chalcopyrite CdGeP2 in I-42d, Au substituting for Cd, 1 in 8 | mBJ | calculated widest gap near the Fermi level 1.425 eV | calculated gap between filled and empty levels 0.000 eV; vs observed: undoped CdGeP2 (I-42d): band gap = 1.7 eV (single crystal, absorption edge and electroreflectance)
LiSiNO in Pca21 | PBE0@PBE | calculated widest gap near the Fermi level 7.606 eV | calculated gap between filled and empty levels 7.606 eV
SrTiO3 in R3m, No. 160 | B3LYP | calculated widest gap near the Fermi level 3.721 eV | calculated gap between filled and empty levels 3.721 eV; vs observed: SrTiO3 (cubic perovskite): band gap = 3.25 eV (indirect)
InGa2AlO6 in R3, No. 146, Pb_Al, site fraction 1/4 | HSE | calculated widest gap near the Fermi level 1.967 eV | calculated gap between filled and empty levels 0.668 eV | net spin moment of the cell 0.993 μB | largest spin moment on one atom 0.288 μB
ordered Al0.5Ga0.5N in P3m1, No. 156, v_Al (q = 0) (site 2 of 2), 32-atom simulation cell | r²SCAN | calculated widest gap near the Fermi level 1.220 eV | calculated gap between filled and empty levels 0.499 eV
Li3PS2Se2 in C2, No. 5 | WC | calculated widest gap near the Fermi level 2.365 eV | calculated gap between filled and empty levels 2.365 eV
Mg3PAs in Pm, Sb substituting for Mg (site 1 of 3), 1 in 18 | r²SCAN | calculated widest gap near the Fermi level 0.221 eV | calculated gap between filled and empty levels 0.000 eV
HfTiO4 in P21/m | HSE | calculated widest gap near the Fermi level 4.510 eV | calculated gap between filled and empty levels 4.510 eV; vs observed: HfTiO4 (orthorhombic, Pbcn): optical gap = 3.42 eV (film, annealed, indirect allowed transition, XPS Hf:Ti 0.38:0.62, optical absorption)
ilmenite-type MgSnO3 in R-3 | HSE | calculated widest gap near the Fermi level 4.514 eV | calculated gap between filled and empty levels 4.514 eV; vs observed: MgSnO3 (phase not stated): optical gap = 3.38 eV (film, direct allowed, spray-deposited from 1:1 Mg:Sn solution, annealed at 500 C, Tauc plot)
WMo3S6Se2 in P3m1, No. 156, Se_S (q = 0) (site 4 of 6), 36-atom simulation cell | PBE+D3(BJ) | calculated widest gap near the Fermi level 0.407 eV | calculated gap between filled and empty levels 0.407 eV
MgGaAlO4 in Imma, No. 74 | HSE06@PBE | calculated widest gap near the Fermi level 5.697 eV | calculated gap between filled and empty levels 5.697 eV
WMoSe2Te2 in P3m1, No. 156 | rVV10 | calculated widest gap near the Fermi level 0.490 eV | calculated gap between filled and empty levels 0.490 eV
ordered AlP0.25As0.75 in Amm2, No. 38, v_As (q = 0) (site 2 of 2), 32-atom simulation cell | r2SCAN+D3(BJ) | calculated widest gap near the Fermi level 0.643 eV | calculated gap between filled and empty levels 0.000 eV
InHF2 in P4/mmm | HSE06@PBE | calculated widest gap near the Fermi level 2.264 eV | calculated gap between filled and empty levels 2.264 eV
HfO2 in P42/nmc, F substituting for O, under -3% of biaxial strain in the (001) plane, 25% F | PW91 | calculated widest gap near the Fermi level 3.138 eV | calculated gap between filled and empty levels 0.000 eV; vs observed: undoped HfO2 (monoclinic, P21/c): band gap = 5.7 eV
In4P3As in Amm2, S substituting for As, 1 in 4 | PBE+D3(BJ) | calculated widest gap near the Fermi level 0.229 eV | calculated gap between filled and empty levels 0.000 eV
epsilon-FeSi in P2_13, No. 198 | HSE | calculated widest gap near the Fermi level 1.417 eV | calculated gap between filled and empty levels 1.417 eV; vs observed: band gap = 0.06 eV (cubic, approximate, below 100 K; gap closes at higher temperature)
ordered Sn0.125Ge0.875Se in Cm, No. 8 | rVV10 | calculated widest gap near the Fermi level 0.829 eV | calculated gap between filled and empty levels 0.829 eV
ScSbSe2Te in R3m, No. 160 | PBE+D3(BJ) | calculated widest gap near the Fermi level 0.511 eV | calculated gap between filled and empty levels 0.511 eV
GeSiO4 in P21/c | GGA-PBE | calculated widest gap near the Fermi level 3.049 eV | calculated gap between filled and empty levels 3.049 eV
Ba2PbTiO6 in P4mm, No. 99 | HSE | calculated widest gap near the Fermi level 2.167 eV | calculated gap between filled and empty levels 2.167 eV
GeBi4Te7 in P-3m1, No. 164, Pb_Bi (site 2 of 2), site fraction 1/12 | GGA-PBEsol | calculated widest gap near the Fermi level 0.446 eV | calculated gap between filled and empty levels 0.000 eV; vs observed: undoped GeBi4Te7 (layered, alternating Bi2Te3 quintuple and GeBi2Te4 septuple layers, PbBi4Te7 type, P-3m1): band gap = 0.17 eV (single crystal, 23 K, ARPES)
HfGeO4 in C2/c, No. 15 | r²SCAN | calculated widest gap near the Fermi level 4.722 eV | calculated gap between filled and empty levels 4.722 eV
K2TaNbO6 in Fm-3m | PBE0@PBE | calculated widest gap near the Fermi level 4.262 eV | calculated gap between filled and empty levels 4.262 eV; vs observed: KTa0.5Nb0.5O3 (alloy): band gap = 3.6 eV
Ga5AlP6 in Pm, No. 6, v_Ga (q = 0) (site 4 of 5), 24-atom simulation cell | GGA-PBEsol | calculated widest gap near the Fermi level 1.233 eV | calculated gap between filled and empty levels 0.000 eV
beta-GaAlO3, v_O (q = 0) (next to 2 Al and 1 Ga), 30-atom simulation cell | revPBE | calculated widest gap near the Fermi level 2.665 eV | calculated gap between filled and empty levels 2.665 eV; vs observed: GaAlO3 (alloy, R-3c): band gap = 6.45 eV (film, XPS energy-loss onset)
ordered Ge0.8Si0.2 in P-1, No. 2 | B3LYP | calculated widest gap near the Fermi level 1.335 eV | calculated gap between filled and empty levels 1.335 eV; vs observed: Ge0.8Si0.2 (diamond, random alloy, Fd-3m): band gap = 0.85 eV (300 K)
bulk Janus 2H-MoSSe | LDA | calculated widest gap near the Fermi level 0.639 eV | calculated gap between filled and empty levels 0.639 eV; vs observed: MoSSe (P3m1): optical gap = 1.78 eV (film, 1 layer, 0 K, photoluminescence of the neutral exciton)
ordered Ga0.25Al0.75N in P3m1, No. 156, C_N (site 4 of 4), +3% equibiaxial strain parallel to (0001), C doping level 6.25% | HSE06+D3(BJ) (remark: doubtful) | calculated widest gap near the Fermi level 2.454 eV | net spin moment of the cell 1 μB | largest spin moment on one atom 0.317 μB; vs observed: Ga0.25Al0.75N (alloy, wurtzite, P63mc): band gap = 5.25 eV (film, 300 K, deep-UV photoluminescence)
Pb4SnTe5 in C2/m, neutral Pb vacancy (site 2 of 2), 30-atom cell | LDA | calculated widest gap near the Fermi level 0.628 eV | calculated gap between filled and empty levels 0.000 eV; vs observed: Pb0.8Sn0.2Te (alloy, Fm-3m): band gap = 0.21 eV (300 K, p-type, near-surface region, from extrapolation of capacitance curve, electrolyte capacitance-voltage)
InGa3Te2S2 in P3m1, No. 156 | r2SCAN+rVV10 | calculated widest gap near the Fermi level 0.272 eV | calculated gap between filled and empty levels 0.272 eV
BiSb3Te6, neutral Sb-on-Te antisite (site 5 of 6) in a sheet, 20-atom cell | AM05 | calculated widest gap near the Fermi level 0.758 eV | calculated gap between filled and empty levels 0.000 eV